Computed values

Calculations on Ti4HfCN4 (R3m) with DFT-PBEsol yield a unit-cell edge length a of 3.038 Å, a c-axis lattice parameter of 37.04 Å, a theoretical density of 7.372 g/cm3 and an average nearest-neighbor distance ⟨d_NN⟩ of 2.134 Å.
With DFT-PBE, we obtain for ZrSi2O6 (C222) (at 12 GPa) (remark: doubtful) a unit-cell edge length a of 4.766 Å and a c-axis lattice parameter of 5.850 Å.
With DFT-PBE, we obtain for ordered Zr0.5Hf0.5N (No. 59) (-1.5% uniaxial deformation along [010]) a unit-cell edge length a of 3.180 Å, a cell parameter along the b axis of 5.386 Å, a c-axis lattice parameter of 5.512 Å, a theoretical density of 10.47 g/cm3, an average nearest-neighbor distance ⟨d_NN⟩ of 2.262 Å and a shortest Zr nearest-neighbour distance of 2.296 Å.
Calculations on Zr3Ge3N8 (No. 5) (+1% (100) biaxial strain) with DFT-r2SCAN yield a unit-cell edge length a of 9.618 Å, a cell parameter along the b axis of 7.632 Å, a c-axis lattice parameter of 6.860 Å, a theoretical density of 5.571 g/cm3, an average nearest-neighbor distance ⟨d_NN⟩ of 1.894 Å and a shortest Zr nearest-neighbour distance of 2.019 Å.
Calculations on ordered CdSn0.5Si0.5O3 (No. 146) with DFT-PBEsol yield a unit-cell edge length a of 5.228 Å, a c-axis lattice parameter of 14.80 Å, a theoretical density of 6.648 g/cm3, an average nearest-neighbor distance ⟨d_NN⟩ of 1.922 Å, a shortest O nearest-neighbour distance of 1.802 Å and a maximum distance from O to its first-shell neighbors of 2.190 Å.
With DFT-r2SCAN, we obtain for BeSc2P2S (P-6m2) a unit-cell edge length a of 3.862 Å, a c-axis lattice parameter of 9.912 Å, a theoretical density of 2.503 g/cm3, an average nearest-neighbor distance ⟨d_NN⟩ of 2.310 Å, a shortest Sc nearest-neighbour distance of 2.560 Å and a maximum distance from Sc to its first-shell neighbors of 2.818 Å.
Calculations on Ni6TlAlN2 (No. 123) (+0.75% (001) biaxial strain) with DFT-PBEsol yield a unit-cell edge length a of 3.811 Å, a c-axis lattice parameter of 7.549 Å, a theoretical density of 9.264 g/cm3, an average nearest-neighbor distance ⟨d_NN⟩ of 2.045 Å, a shortest Al nearest-neighbour distance of 2.569 Å and a maximum distance from Al to its first-shell neighbors of 2.695 Å.
Calculations on Gd4Ni13C4 (No. 65) with PBE+U yield a unit-cell edge length a of 11.78 Å, a cell parameter along the b axis of 12.03 Å and a c-axis lattice parameter of 3.888 Å.
Calculations on rutile RuO2 (pressurized to 9 GPa) with DFT-PBEsol yield a unit-cell edge length a of 4.410 Å, a c-axis lattice parameter of 3.079 Å, a theoretical density of 7.380 g/cm3, an average nearest-neighbor distance ⟨d_NN⟩ of 1.910 Å, a shortest Ru nearest-neighbour distance of 1.910 Å and a maximum distance from Ru to its first-shell neighbors of 1.957 Å. When RuO2 (P42/mnm) at ambient pressure is measured, the density is 7.06 g/cm³. When RuO2 (tetragonal, P42/mnm) at ambient pressure is measured, a = 4.51, c = 3.11 Å.
Calculations on Li2NbBiO6 (No. 148) (-1.5% uniaxial deformation along [0001]) with DFT-PBEsol yield a unit-cell edge length a of 5.237 Å, a c-axis lattice parameter of 14.10 Å, a theoretical density of 6.125 g/cm3, an average nearest-neighbor distance ⟨d_NN⟩ of 1.969 Å, a shortest Li nearest-neighbour distance of 1.951 Å and a maximum distance from Li to its first-shell neighbors of 1.951 Å.
With rVV10, we obtain for ordered GeS0.25Te0.25Se0.5 (No. 6) (-0.5% (001) biaxial strain) a unit-cell edge length a of 4.551 Å, a cell parameter along the b axis of 3.951 Å, a c-axis lattice parameter of 11.34 Å, a theoretical density of 4.953 g/cm3, an average nearest-neighbor distance ⟨d_NN⟩ of 2.587 Å and a shortest Te nearest-neighbour distance of 2.776 Å.
Calculations on C15 ZrZn2 (Fd-3m) with DFT-r2SCAN yield a unit-cell edge length a of 7.345 Å, a theoretical density of 7.442 g/cm3, an average nearest-neighbor distance ⟨d_NN⟩ of 2.746 Å, a shortest Zn nearest-neighbour distance of 2.597 Å and a maximum distance from Zn to its first-shell neighbors of 2.597 Å. As measured, ZrZn2 (Fd-3m) has a = 7.41 Å (cubic) and a density of 7.16 g/cm³ (cubic).
Calculations on TaMo5 (No. 10) (+1.5% uniaxial deformation along [010]) with DFT (LDA) yield a unit-cell edge length a of 2.698 Å, a cell parameter along the b axis of 4.482 Å, a c-axis lattice parameter of 7.639 Å, a theoretical density of 11.88 g/cm3, an average nearest-neighbor distance ⟨d_NN⟩ of 2.667 Å and a shortest Mo nearest-neighbour distance of 2.638 Å.
Calculations on Ru3NiSi8 (Cmmm) (at 5 GPa) with DFT-PBEsol yield a unit-cell edge length a of 7.995 Å, a cell parameter along the b axis of 11.86 Å, a c-axis lattice parameter of 3.502 Å, a theoretical density of 5.865 g/cm3, an average nearest-neighbor distance ⟨d_NN⟩ of 2.355 Å and an average of the 8 shortest interatomic distances from the Ru site of 2.423 Å.
Calculations on ordered Hf0.5Ti0.5Se2 (No. 11) (ordered P21/m structure with 50% unlike-atom pairs) with DFT-PBE yield a unit-cell edge length a of 6.833 Å, a cell parameter along the b axis of 3.857 Å, a c-axis lattice parameter of 10.62 Å, a theoretical density of 6.759 g/cm3, an average nearest-neighbor distance ⟨d_NN⟩ of 2.633 Å and a β (conventional cell) of 107.8 °.
With DFT-PBE, we obtain for Ba2YInTe5 (No. 36) a unit-cell edge length a of 4.581 Å, a cell parameter along the b axis of 20.57 Å, a c-axis lattice parameter of 14.27 Å, a theoretical density of 5.516 g/cm3 and an average nearest-neighbor distance ⟨d_NN⟩ of 3.042 Å. Experimentally, Ba2YInTe5 (Cmc21) has a = 4.514, b = 20.087, c = 14.093 Å (153 K, diffraction, on the paper's own axes).
With DFT-PBEsol, we obtain for Ag3Cu3Sn2 (No. 25) (-3% (001) biaxial strain) a unit-cell edge length a of 4.351 Å, a cell parameter along the b axis of 5.630 Å, a c-axis lattice parameter of 5.205 Å, a theoretical density of 9.790 g/cm3, an average nearest-neighbor distance ⟨d_NN⟩ of 2.703 Å and a shortest Ag nearest-neighbour distance of 2.705 Å.
Calculations on TiPtSe4 (No. 10) with r2SCAN+D3(BJ) yield a unit-cell edge length a of 5.919 Å, a cell parameter along the b axis of 3.641 Å, a c-axis lattice parameter of 6.104 Å, a theoretical density of 7.056 g/cm3, an average nearest-neighbor distance ⟨d_NN⟩ of 2.530 Å and a β (conventional cell) of 91.26 °.
Calculations on Ga2S3 (R-3c) (+1.2% biaxial strain in the (0001) plane) with DFT-PBE yield a unit-cell edge length a of 6.283 Å, a c-axis lattice parameter of 16.69 Å, a theoretical density of 4.115 g/cm3, an average nearest-neighbor distance ⟨d_NN⟩ of 2.432 Å, a shortest Ga nearest-neighbour distance of 2.432 Å and a maximum distance from Ga to its first-shell neighbors of 2.578 Å. Experiment gives unstrained Ga2S3 (monoclinic, Cc) a density of 3.7 g/cm³ (298 K).
Calculations on PbSiCSn (P3m1) with DFT-PBE yield a unit-cell edge length a of 3.476 Å, a c-axis lattice parameter of 8.634 Å, a theoretical density of 6.728 g/cm3 and an average nearest-neighbor distance ⟨d_NN⟩ of 2.251 Å.
Calculations on rhombohedral LaAlO3 with DFT-PBEsol yield a unit-cell edge length a of 5.353 Å, a c-axis lattice parameter of 13.05 Å, a theoretical density of 6.580 g/cm3, an average nearest-neighbor distance ⟨d_NN⟩ of 2.016 Å, a shortest Al nearest-neighbour distance of 1.899 Å and a maximum distance from Al to its first-shell neighbors of 1.899 Å. Experimentally, it has a = 3.79 Å (rhombohedrally distorted perovskite, pseudo-cubic cell) and a density of 6.51 g/cm³ (pseudocubic perovskite, single crystal, 298 K).
With DFT-PBE, we obtain for MnFe4Co2 (No. 42) (-0.8% (001) biaxial strain) a unit-cell edge length a of 2.794 Å, a cell parameter along the b axis of 3.994 Å, a c-axis lattice parameter of 28.26 Å, a theoretical density of 8.345 g/cm3, an average nearest-neighbor distance ⟨d_NN⟩ of 2.437 Å and a shortest Fe nearest-neighbour distance of 2.437 Å.
Calculations on ordered W0.5Mo0.5Te2 (No. 12) with rev-vdW-DF2 yield a unit-cell edge length a of 28.82 Å, a cell parameter along the b axis of 3.536 Å, a c-axis lattice parameter of 6.125 Å, a theoretical density of 8.606 g/cm3, an average nearest-neighbor distance ⟨d_NN⟩ of 2.733 Å and a β (conventional cell) of 102.3 °.
Calculations on Bi4Te2Se (No. 166) (-0.8% uniaxial deformation along [1-100]) with PBE+D3(BJ) yield a unit-cell edge length a of 4.363 Å, a c-axis lattice parameter of 41.04 Å, a theoretical density of 8.574 g/cm3, an average nearest-neighbor distance ⟨d_NN⟩ of 3.061 Å, a shortest Bi nearest-neighbour distance of 3.041 Å and a maximum distance from Bi to its first-shell neighbors of 3.090 Å.
With DFT-PBEsol, we obtain for InNaO (No. 123) (+2% (001) biaxial strain) a unit-cell edge length a of 3.414 Å, a c-axis lattice parameter of 4.429 Å, a theoretical density of 4.949 g/cm3, an average nearest-neighbor distance ⟨d_NN⟩ of 2.281 Å, a shortest Na nearest-neighbour distance of 2.414 Å and a maximum distance from Na to its first-shell neighbors of 2.414 Å.
With DFT-PBEsol, we obtain for PbZnSeTe (No. 160) (pressurized to 2 GPa) a unit-cell edge length a of 4.065 Å, a c-axis lattice parameter of 20.42 Å, a theoretical density of 8.168 g/cm3, an average nearest-neighbor distance ⟨d_NN⟩ of 2.797 Å and an average of the 6 shortest interatomic distances from the Zn site of 2.747 Å.
Calculations on Li6NBr3 (No. 225) (pressurized to 8 GPa) with DFT-PBEsol yield a unit-cell edge length a of 8.337 Å, a theoretical density of 3.385 g/cm3, an average nearest-neighbor distance ⟨d_NN⟩ of 2.099 Å, a shortest Li nearest-neighbour distance of 1.816 Å, a maximum distance from Li to its first-shell neighbors of 1.816 Å and a volumetric change of -17.26 %. Measurements on Li6NBr3 (Fm-3m) at ambient pressure find a = 8.895 Å (diffraction).
With DFT-PBE, we obtain for MnCoNi6 (Pmm2) (+1.5% uniaxial strain along [001]) a unit-cell edge length a of 4.064 Å, a cell parameter along the b axis of 4.989 Å, a c-axis lattice parameter of 4.428 Å, a theoretical density of 8.619 g/cm3, an average nearest-neighbor distance ⟨d_NN⟩ of 2.467 Å and a shortest Ni nearest-neighbour distance of 2.432 Å.
With DFT-PBEsol, we obtain for anatase TiO2 a unit-cell edge length a of 3.773 Å, a c-axis lattice parameter of 9.564 Å, a theoretical density of 3.896 g/cm3, an average nearest-neighbor distance ⟨d_NN⟩ of 1.930 Å, a shortest O nearest-neighbour distance of 1.930 Å and a maximum distance from O to its first-shell neighbors of 1.985 Å. In the lab, it shows a = 3.793, c = 9.512 Å (anatase) and a density of 3.9 g/cm³ (anatase).
With DFT-PBEsol, we obtain for VTaC2 (P4/mmm) a unit-cell edge length a of 3.056 Å, a c-axis lattice parameter of 4.303 Å, a theoretical density of 10.57 g/cm3 and an average nearest-neighbor distance ⟨d_NN⟩ of 2.152 Å.
With DFT-r2SCAN, we obtain for Ba2SrTi3O9 (No. 123) a unit-cell edge length a of 3.970 Å, a c-axis lattice parameter of 11.91 Å, a theoretical density of 5.750 g/cm3 and an average nearest-neighbor distance ⟨d_NN⟩ of 2.139 Å.
Calculations on ordered Ge0.5Si0.5C (No. 160) (pressurized to 4 GPa) with PBE+D3(BJ) yield a unit-cell edge length a of 3.128 Å, a c-axis lattice parameter of 16.29 Å, a theoretical density of 4.503 g/cm3, an average nearest-neighbor distance ⟨d_NN⟩ of 1.889 Å, a shortest Si nearest-neighbour distance of 1.855 Å and a maximum distance from Si to its first-shell neighbors of 1.855 Å.